Simulation summary

A sheet of MoSeS in Pm (1 layer) was studied in PBE+D3(BJ), where its ionization potential (IP) equals 5.53 eV.

Within PBE+D3(BJ), a sheet of HfSSe in P3m1 (2 layers) is found to have an ionization potential (IP) of 5.68 eV.

Within PBE+D3(BJ), an ultrathin sheet of W2S3Se in Pm, monoclinic (3 layers thick) (remark: doubtful) is found to have an ionization potential (IP) of 5.23 eV.

The (010) surface of Ta2O5 in Cmmm (13.0 Å film) was studied in LAK, where its ionization potential (IP) equals 5.88 eV.

The (001) surface of clinopyroxene MgGeO3 in C2/c (7.6 Å film) was studied in GGA-PBEsol, where its ionization potential (IP) equals 6.63 eV.

Within GGA-PBE, a Ga3PAsSb(11-20) slab in P3m1, trigonal (t_film = 8.1 Å) is found to have an ionization potential (IP) of 4.87 eV.

Within GGA-PBE, a matlockite-type SrFBr(100) slab in P4/nmm, tetragonal (t_film = 6.3 Å) is found to have an ionization potential (IP) of 5.56 eV.

Within HSE06, an ultrathin sheet of BiSbSeTe2 is found to have an ionization potential (IP) of 5.51 eV.

Within GGA-PBE, a HfZrO4(001) slab in P2_1/c, monoclinic (t_film = 5.4 Å) is found to have an ionization potential (IP) of 6.68 eV.

Within GGA-PBEsol, a thin (110)-oriented layer of HgS (thickness ~12 Å, Se replacing the outermost S atoms) is found to have an ionization potential (IP) of 5.25 eV.

A sheet of SnPt2Se6 in C2/m (2 layers) was studied in PBE+D3(BJ), where its ionization potential (IP) equals 5.34 eV.

an InSb-I(110) slab (t_film = 9.4 Å) was studied in LDA, where its ionization potential (IP) equals 4.78 eV. When it is measured, the ionisation energy is 4.77 eV (single crystal, (110) face, photoelectric threshold).

Within HSE06@PBE, a neutral Te vacancy (site 1 of 3) in a sheet of Bi2Sb2S3Te3 (20-atom cell) (remark: doubtful) is found to have an ionization potential (IP) of 5.79 eV.

Within LDA, an ultrathin sheet of Sb4Te3S3 is found to have an ionization potential (IP) of 5.20 eV.

a CdZn3O4(11-20) slab in P3m1, trigonal (t_film = 6.7 Å) was studied in PBEsol+D3, where its ionization potential (IP) equals 5.76 eV.

Within GGA-PBE, the (10-10) surface of Tl2As2TiS6 in P-3 (17.2 Å film) is found to have an ionization potential (IP) of 5.40 eV.

The (010) surface of InGaAlBSb4 in Cm (4.3 Å film) was studied in GGA-PBE, where its ionization potential (IP) equals 5.05 eV.

An ultrathin sheet of WMoO6 in Pm, monoclinic (1L) was studied in GGA-PBE (remark: doubtful), where its ionization potential (IP) equals 8.10 eV.

a Ga2AlP2As(11-20) slab in P3m1, trigonal (t_film = 3.9 Å) was studied in PBE0@PBE, where its ionization potential (IP) equals 6.39 eV.

An ultrathin sheet of Mo4Se4TeS3 was studied in GGA-PBEsol (remark: doubtful), where its ionization potential (IP) equals 5.27 eV.

a SnSi2CGe2(11-20) slab in P3m1, trigonal (t_film = 7.6 Å) was studied in PBEsol+D3(BJ), where its ionization potential (IP) equals 4.71 eV.

a Ca2Zn2S3Se(11-20) slab in P3m1, trigonal (t_film = 4.2 Å) was studied in GGA-PBE, where its ionization potential (IP) equals 5.58 eV.

Within GGA-PBE, the (001) surface of TiO2 in Pnma (4.5 Å film) is found to have an ionization potential (IP) of 6.41 eV. Measurements on TiO2 (P42/mnm) find an ionisation energy of 7.57 eV (single crystal, (001) face, UPS work function plus XPS valence-band edge).

The (0001) face of quartz (SiO2) in P3_121, trigonal (t_film = 12.7 Å) was studied in r²SCAN, where its ionization potential (IP) equals 8.71 eV. Experiment gives SiO2 (amorphous) an ionisation energy of 9.4 eV.